Computed values

According to PBE+D3(BJ), zinc-blende gallium monophosphide has a B_0 of 86 GPa. Measurements on it find a bulk modulus of 87.5 GPa (zinc blende, single crystal, single-crystal XRD in diamond anvil cell).

According to SevenNet-0 (machine-learned potential), HfN (Fm-3m) (on the lattice of TiN) has a B_0 of 388 GPa. When unstrained HfN (rock salt, Fm-3m) is measured, the bulk modulus is 306 GPa.

At the WC level, hexagonal Au2In (P63/mmc, no. 194) shows a B_0 of 138 GPa.

According to MACE-MPA-0 (machine-learned potential), HfTa2NbN4 (P-6m2) (P-6m2 order with 20% unlike pairs) has a B_0 of 332 GPa.